Calculated properties

HfZrMoPd [P4mm, No. 99] was studied in PBEsol, where its ρ(300 K) equals 20.7 micro-ohm cm. Y3NiLi2Al3 [P-62m] (on the lattice of Y3NiZn2Al3) was studied in PBEsol, where its ρ(300 K) equals 82.3 micro-ohm cm. Ti3InC [Cmmm, No. 65] (cell parameters taken from Ti3InN) was studied in r2SCAN, where its ρ(300 K) equals 48.0 micro-ohm cm. Within r2SCAN, PtAu3 [Pm-3m, No. 221] (cell parameters taken from PtPd3) is found to have a ρ(300 K) of 2.1 micro-ohm cm. Within r2SCAN, Ti2Ag [I4/mmm, No. 139] is found to have a ρ(300 K) of 23.0 micro-ohm cm. Ti5Rh [P4/mmm, No. 123] was studied in r2SCAN, where its ρ(300 K) equals 61.2 micro-ohm cm. SrZn2GaGe [I4mm, No. 107] was studied in PBEsol, where its ρ(300 K) equals 17.3 micro-ohm cm. Within r2SCAN, MgPtSn [F-43m, No. 216] is found to have a ρ(300 K) of 7.1 micro-ohm cm. YAuZnIn [F-43m] was studied in r2SCAN, where its ρ(300 K) equals 15.2 micro-ohm cm. Within r2SCAN, LiCo2Ge [Fm-3m, No. 225] is found to have a ρ(300 K) of 4.4 micro-ohm cm. Ti2VMoSi4 [Pmm2, No. 25] was studied in PBEsol, where its ρ(300 K) equals 23.8 micro-ohm cm. Pd4Si [Cmmm, No. 65] was studied in r2SCAN, where its ρ(300 K) equals 7.1 micro-ohm cm. When Pd4Si (amorphous) is measured, the resistivity is 102 μΩ cm (metallic glass). Within r2SCAN, Sr2GaO4 [I4/mmm, No. 139] (remark: doubtful) is found to have a ρ(300 K) of 207.0 micro-ohm cm. Within r2SCAN, La2AgSi3 [P-6m2, No. 187] is found to have a ρ(300 K) of 58.0 micro-ohm cm. YZnNiGe2 [I-4m2, No. 119] was studied in PBEsol, where its ρ(300 K) equals 16.4 micro-ohm cm. LaHfC [Pmmn] was studied in r2SCAN (remark: doubtful), where its ρ(300 K) equals 66.8 micro-ohm cm. Within PBEsol, SrPtGe2 [R-3m, No. 166] is found to have a ρ(300 K) of 22.6 micro-ohm cm. Within r2SCAN, Ta2W3N5 [P-6m2, No. 187] (remark: doubtful) is found to have a ρ(300 K) of 60.2 micro-ohm cm. Within PBEsol, Ru4Zn2AlGe [P4/mmm, No. 123] is found to have a ρ(300 K) of 13.4 micro-ohm cm. Within PBEsol, HfCuGa2 [P4/mmm, No. 123] is found to have a ρ(300 K) of 14.6 micro-ohm cm. Within PBEsol, MgAu6In [P-6m2] is found to have a ρ(300 K) of 8.9 micro-ohm cm. Within PBEsol, Hf4AuC2S [P-6m2, No. 187] is found to have a ρ(300 K) of 52.2 micro-ohm cm. Within PBEsol, MoNi4 [I4/m] is found to have a ρ(300 K) of 31.9 micro-ohm cm. In the lab, it shows a resistivity of 48 μΩ cm (298 K). Within PBEsol, IrSn2 [Fm-3m, No. 225] is found to have a ρ(300 K) of 15.9 micro-ohm cm. Pt2CdZn [Pmmm] (on the lattice of Pt2AgZn) was studied in r2SCAN, where its ρ(300 K) equals 3.5 micro-ohm cm. CaLa2Zn [P4mm, No. 99] was studied in PBEsol, where its ρ(300 K) equals 83.2 micro-ohm cm. Zr2PdAl3 [R-3m, No. 166] was studied in r2SCAN, where its ρ(300 K) equals 38.8 micro-ohm cm. Within PBEsol, HfMoN2 [P-6, No. 174] is found to have a ρ(300 K) of 42.6 micro-ohm cm. La2CuC [Immm, No. 71] (cell parameters taken from La2RuC) was studied in r2SCAN, where its ρ(300 K) equals 41.3 micro-ohm cm. Within PBEsol, ZrOsGa [P-62m, No. 189] is found to have a ρ(300 K) of 72.5 micro-ohm cm. Within PBEsol, V2CGa MAX phase is found to have a ρ(300 K) of 18.2 micro-ohm cm. Within r2SCAN, BaCuSi [P63/mmc] is found to have a ρ(300 K) of 28.1 micro-ohm cm.